First-principles data

With PBEsol+DMFT, we obtain for melilite-type Sr2MnGe2O7 a largest persistent d-electron local moment in the paramagnet of 4.827 Bohr magnetons and a maximum short-time (τ = 0) d-shell moment of 4.844 Bohr magnetons.
With DFT-PBEsol, we obtain for the neutral La vacancy (V_La) (site 2 of 2) in lanthanum platinum silicide La3Pt2Si4 (No. 12) (27-atom supercell) an electronic density of states near the Fermi level (within about 0.4 eV) of 0.609 states/eV per atom.
Calculations on a (0001)-oriented slab of intermetallic Mg4PdAu2 (with a thickness of about 15 Å, orientation given in the ordered crystal's own axes) with DFT-HSE06 yield an electronic density of states near the Fermi level (within about 0.2 eV) of 0.321 states/eV per atom.
Calculations on neutral Ag on the Pb site (Ag_Pb) in cesium silver lead chloride Cs2AgPbCl6 (No. 87) (40-atom supercell) with r2SCAN+rVV10 yield an electronic density of states near the Fermi level (within about 0.4 eV) of 0.210 states/eV per atom.
Calculations on the neutral Pt vacancy (V_Pt) in intermetallic ScRhPtZn (No. 216) (32-atom supercell) with DFT-PBEsol (remark: doubtful) yield an electronic density of states near the Fermi level (within about 0.4 eV) of 0.409 states/eV per atom.
With DFT-PBEsol, we obtain for Ba2Mg4Sn3Sb (P-4m2) (remark: doubtful) an electronic density of states near the Fermi level (within about 0.4 eV) of 0.233 states/eV per atom.
Calculations on tetradymite-type Bi2Se2Te with mTASK yield a calculated largest Eg near the Fermi energy of 1.562 eV and a calculated occupied-unoccupied gap of 1.562 eV. Experimentally, Bi2Se2Te (alloy, R-3m) has a band gap of 0.25 eV (ARPES at 10-80 K).
Calculations on a sheet of PtSe2 with DFT (LDA) yield a valence band maximum below the vacuum level of 6.08 eV.
With mBEEF, we obtain for Sc5CuSe6S2 (No. 160) (remark: doubtful: it includes the strain energy of another functional's geometry) a formation enthalpy of -1.70 eV/atom.
Calculations on intermetallic V5Mo7 (No. 12) with DFT-r2SCAN yield an electronic density of states near the Fermi level (within about 0.4 eV) of 0.679 states/eV per atom.
With DFT-HSE06, we obtain for a Zn dopant on an Al site (Zn_Al) (next to 2 Ir and 6 Rh) in intermetallic IrRh5Al6 (No. 12) (1/18 substitution) an electronic density of states near the Fermi level (within about 0.4 eV) of 0.177 states/eV per atom.
With DFT-HSE06, we obtain for the neutral Se vacancy (V_Se) in Sc4SeS3 (No. 221) (pure-element reservoirs, 32-atom supercell) (remark: doubtful: it includes the strain energy of another functional's geometry) a defect formation enthalpy ΔHf of 3.21 eV.